Simulation summary

Compound & Symmetry & Functional & Remark & Calculated band gap [eV] & experiment \\
\hline
B1 AgF & - & r2SCAN+rVV10 & - & 0.00 & band gap 2.8 eV (rocksalt, indirect) \\
NiO$_{8}$Zn$_{6}$ & Fm$\bar{3}$m, cubic & r2SCAN+U & - & 0.99 & - \\
LuScSe2 & P4/mmm & PBEsol & - & 0.00 & - \\
Ga$_{4}$GeS$_{4}$ & I$\bar{4}$, tetragonal & HSE06 & - & 2.85 & - \\
fergusonite NbO$_{4}$Y & - & HSE06 & - & 5.28 & band gap 4.4 eV (transmittance) \\
cubic garnet Li$_{3}$Nd$_{3}$O$_{12}$Te$_{2}$ & - & HSE06 & 4f levels left out & 5.31 & - \\
GaNSc$_{3}$ & Pm$\bar{3}$m, cubic & r2SCAN & - & 0.00 & - \\
PbZrO3 & R3m & HSE06 & - & 4.21 & - \\
orthorhombic antiperovskite Ca$_{3}$OSi & Pnma, orthorhombic & r2SCAN & - & 0.33 & band gap 0.87 eV (powder, diffuse reflectance) \\
AuSi$_{3}$Sr$_{2}$ & Pmma, orthorhombic & r2SCAN & - & 0.00 & - \\
Bi$_{28}$K$_{4}$Sn$_{11}$Sr$_{28}$ & P23, cubic & r2SCAN+rVV10 & - & 0.53 & - \\
Cs2MgCl4 & Pnma & DD-r2SCANH with spin-orbit coupling & - & 8.69 & - \\
UTe7O24 & R-3 & HSE06 & - & 2.97 & - \\
In2O3 & C2/m & r2SCAN & - & 1.56 & In2O3 (Ia-3): optical gap 3.7 eV \\
Si$_{2}$W & P6$_{3}$/mmc, hexagonal & HSE06 & - & 0.00 & Si2W (hexagonal, P6222): band gap 0.4 eV (film, resistivity vs temperature) \\
CoGe$_{2}$NaO$_{6}$ & C2/m, monoclinic & HSE06 & - & 4.88 & - \\
O-form O$_{5}$P$_{2}$ & - & r2SCAN & - & 6.42 & O5P2 (amorphous): optical gap 8.6 eV (UV absorption edge) \\
Ga$_{3}$LiP$_{4}$Sn & P3m1, trigonal & HSE06 & - & 1.71 & - \\
Y2MnO5 & C2/m & r2SCAN & - & 1.98 & - \\
HgGa2Se2 & P63/mmc & HSE06+D3 & - & 0.18 & - \\
Cl$_{3}$Cs$_{2}$GeI & Pnma, orthorhombic & an optimally tuned hybrid with spin-orbit coupling & - & 4.41 & - \\
ordered MgGe$_{0.5}$Si$_{0.5}$N$_{2}$ & Pmn2$_{1}$, orthorhombic & evGW0 & - & 4.77 & - \\
Ba$_{2}$O$_{9}$PbTe$_{3}$ & P3, trigonal & HSE06 & - & 3.06 & - \\
Ge$_{4}$O$_{18}$Si$_{5}$ & C2, monoclinic & HSE06 & - & 6.58 & - \\
beta-BiKSe$_{2}$ & - & HSE06 & - & 1.75 & optical gap 1.09 eV (at room temperature, by diffuse reflectance, on a powder) \\
LiBaV2Si4O12 & C2/m & r2SCAN+U & - & 1.47 & - \\
S$_{3}$SiY$_{4}$ & I4/mmm, tetragonal & r2SCAN & - & 0.00 & - \\
CdCs$_{2}$GeSe$_{4}$ & Pca2$_{1}$, orthorhombic & HSE06 & - & 2.46 & - \\
OsTeZr & F$\bar{4}$3m, cubic & HSE06 & - & 0.87 & - \\
ordered K$_{0.5}$Na$_{0.5}$AuO$_{2}$ & C2/m, monoclinic & r2SCAN & - & 1.63 & - \\
PoTe & P-3m1 & r2SCAN+rVV10 & without spin-orbit coupling & 0.29 & - \\
TlMg2SbO6 & R3 & r2SCAN+rVV10 & - & 1.80 & - \\